Calculated properties

## high-pressure clinoenstatite (MgSiO3) in C2/c, at 8 GPa
rigid-ion Morse (force field) results
minimum optical phonon frequency ω_min at the Γ point (imaginary modes negative): 172.6 cm-1

## PtB in P4/nmm
HSE06 hybrid DFT results
DOS within ~0.2 eV of EF: 0.279 states/eV per atom

## alpha-MgH2 in P4_2/mnm, under an applied pressure of 1.5 GPa
r2SCAN meta-GGA results
remark: without LO-TO splitting
highest-frequency Γ mode without LO–TO splitting: 1574 cm-1

## InRu2Hf in P4/mmm
PET-OMat-S (machine-learned potential) results
volume per atom: 16.8 Å3/atom

## Sr3GeO4 in Amm2
DFT (PBEsol) results
remark: doubtful
electron effective mass: 1.03 mₑ

## Zn2CdBeTe4 in Cm
mBEEF results
electron effective mass: 0.14 mₑ

## Al3NAs2 in I-4m2, +0.75% strain applied along the [110] axis
PBEsol on HSE06 bands+SOC results
300 K electron mobility averaged over x, y and z: 1395 cm²/(V s)
μn (∥ stress, 300 K): 1141 cm²/(V s)
average electron mobility perpendicular to the stress at 300 K: 1522 cm²/(V s)
orientation-averaged mobility of holes at 300 K: 241.3 cm²/(V s)
hole mobility parallel to the applied stress at 300 K: 286.3 cm²/(V s)
μp (⊥ stress, avg., 300 K): 218.8 cm²/(V s)

## NaBrF2 in P6_3/mmc
DD-r²SCANH results
theoretical band gap: 5.68 eV

## Al4NP2As in R3m
r2SCAN meta-GGA results
volume per atom: 18.4 Å3/atom

## La2SrS2F4 in I4/mmm, -1% biaxial strain parallel to (001)
GW (G0W0@HSE06) results
theoretical minimum direct energy gap: 3.547 eV

## AlInPAs in Pmm2
r2SCAN meta-GGA results
minimum optical phonon frequency ω_min at the Γ point (imaginary modes negative): 50.35 cm-1

## In2GaAsBi2 in Cm, on the lattice of In2GaAsSb2
TASK results
theoretical band gap: 0.00 eV

## ordered ScSi0.5Ge0.5 in Amm2, +1.12% shear, axes [010] and [001]
DFT (PBEsol) results
minimum optical phonon frequency ω_min at the Γ point (imaginary modes negative): 149.6 cm-1

## ordered Ga0.6Al0.4N in I-4m2
r2SCAN meta-GGA results
theoretical band gap: 2.97 eV
expt.: Ga0.6Al0.4N (alloy, wurtzite, P63mc): band gap = 4.22 eV (film, 295 K, optical transmission)

## Pd3Pt6ScY2 in C2/m, -1.5% biaxial strain parallel to (010)
PET-MAD-S 1.6 (machine-learned potential) results
remark: without LO-TO splitting
highest-frequency Γ mode without LO–TO splitting: 229 cm-1

## Mo4W3Nb2 in P-3m1, +1% biaxial strain parallel to (0001)
r2SCAN meta-GGA results
remark: without LO-TO splitting
highest-frequency Γ mode without LO–TO splitting: 246 cm-1

## NbTa2Mo3 in Amm2, on the lattice of NbW2Mo3
DFT-LDA results
DOS within ~0.2 eV of EF: 0.605 states/eV per atom

## LaYFe2Ge2Si4 in Amm2
DFT (PBEsol) results
Debye temperature from elastic constants: 439.4 K

## V6AlGa in Pm-3
PBEsol+SOC results
DOS within ~0.2 eV of EF: 1.873 states/eV per atom

## Y2ZrZn3 in C2/m
r²SCAN+SOC results
DOS within ~0.4 eV of EF: 0.834 states/eV per atom

## CuK4RbSb2 in R-3m
DFT (PBEsol) results
minimum optical phonon frequency ω_min at the Γ point (imaginary modes negative): 37.81 cm-1

## Ga3NAs2 in P3m1
DFT (PBEsol) results
a: 3.743 angstrom
length of lattice vector c: 9.256 angstrom
density: 5.517 g/cc
mean NN distance: 2.201 angstrom
shortest As–neighbor distance in the first coordination shell: 2.363 angstrom
longest As–neighbour distance in the first coordination sphere: 2.451 angstrom

## ordered In0.5Al0.5N in P-4m2, under an applied pressure of 3 GPa
PET-MAD-S 1.6 (machine-learned potential) results
remark: doubtful
directionally averaged lattice thermal conductivity κL at 300 K: 122.5 W/m-K
lattice thermal conductivity κ⊥ (normal to c) at 300 K: 138.9 W/m-K
lattice contribution to the c-axis thermal conductivity at 300 K: 89.79 W/m-K
Tr(κL)/3 at 300 K with zero isotopic mass variance: 124.2 W/m-K

## ZrNi4Ag in F-43m, -1.2% biaxial strain in the (001) plane
PBEsol+DMFT results
theoretical band gap: 0.00 eV

## AgNaTe in P6_3/mmc
DFT (PBEsol) results
remark: doubtful: the gap is so narrow that the bands may be inverted
electron effective mass: 0.03 mₑ

## Zn2BaCs2Se4 in C2/m
mBEEF results
theoretical band gap: 2.33 eV

## Nb2V3Al in R-3m
DFT (PBEsol) results
DOS within ~0.2 eV of EF: 1.019 states/eV per atom
Voigt–Reuss–Hill shear modulus: 70.90 GPa
polycrystalline Young's modulus (Hill): 188.3 GPa
C11: 264.9 GPa
C12: 167.0 GPa
C13: 111.6 GPa

## YB2C2 in I4/mcm
LAK results
volume per atom: 10.4 Å3/atom

## NiIrSrBaO6 in F-43m
rev-vdW-DF2+SOC results
theoretical band gap: 0.00 eV

## Ru2Nb in P6_3/mmc
rSCAN results
DOS within ~0.2 eV of EF: 1.012 states/eV per atom

## NiMn3Lu2Ge4 in C222
r2SCAN meta-GGA results
remark: doubtful
Voigt–Reuss–Hill shear modulus: 49.83 GPa
polycrystalline Young's modulus (Hill): 125.7 GPa
maximum phonon frequency at Γ (simulation cell): 294.0 cm-1
ΔE_mix vs. I4/mmm LuMn2Ge2 and I4/mmm LuNi2Ge2: 21.86 meV per atom
isotropic Poisson ratio (VRH): 0.262
vL (polycrystal): 4.265 km/s

## LaPt in P63/mmc
MS-PBEl results
volume per atom: 26.2 Å3/atom